gamma-P3N5 (pressurized to 6 GPa) was studied in WC, where its volume per atom equals 8.9 Å³ per atom. Experiment gives P3N5 (Imm2) at ambient pressure a volume of 9.25 Å³/atom (diffraction).
Zn4CrGaO7 (P6_3/mmc, hexagonal) was studied in PBE+U, where its volume per atom equals 11.7 Å³ per atom.
VO (Cmcm, orthorhombic) was studied in DFT-r2SCAN, where its volume per atom equals 8.6 Å³ per atom. In experiments on VO (Fm-3m), the volume is 8.74 Å³/atom (diffraction).
Within DFT-PBE, Ba2HfPbO6 (P4/mmm, tetragonal) is found to have a volume per atom of 15.7 Å³ per atom.
Ruddlesden–Popper Li2SrTa2O7 (I4/mmm, tetragonal) was studied in DFT-PBE, where its volume per atom equals 12.2 Å³ per atom. Experimentally, it has a volume of 11.83 Å³/atom (diffraction).
Within DFT-PBEsol, AlSb (F-43m, cubic) is found to have a volume per atom of 29.3 Å³ per atom. When it is measured, the volume is 28.86 Å³/atom (diffraction).
CoNi3Al4 (Pm, monoclinic) was studied in MACE-MPA-0 (machine-learned potential), where its volume per atom equals 12.2 Å³ per atom.
NiFe (Pm-3m, cubic) was studied in r²SCAN+rVV10, where its volume per atom equals 11.3 Å³ per atom. Experiment gives NiFe (P4/mmm) a volume of 11.49 Å³/atom (diffraction).
CdSc2Te4 (I-4, tetragonal) was studied in PET-OMat-S (machine-learned potential), where its volume per atom equals 38.1 Å³ per atom.
GaAl3O6 (R32, rhombohedral) was studied in MACE-MPA-0+D3(BJ) (machine-learned potential), where its volume per atom equals 8.9 Å³ per atom.
NaPdSi2 (Cmcm, orthorhombic) was studied in optB88-vdW, where its volume per atom equals 18.6 Å³ per atom.
Within DFT-PBE, TiGeSi (F222, orthorhombic) is found to have a volume per atom of 15.3 Å³ per atom.
Within PET-OMat-S (machine-learned potential), RuIrGa2 (P4/mmm, tetragonal) is found to have a volume per atom of 14.0 Å³ per atom.
W7Mo (C2/m) was studied in GFN1-xTB (tight binding), where its volume per atom equals 17.2 Å³ per atom.
LiTaO3 (Amm2, orthorhombic) was studied in DFT-PBE, where its volume per atom equals 12.6 Å³ per atom. As measured, LiTaO3 (R3c) has a volume of 10.57 Å³/atom (293 K, diffraction).
Within DFT-PBE, TiMoS5 (Pmn2_1, orthorhombic) (pressurized to 2 GPa) is found to have a volume per atom of 21.4 Å³ per atom.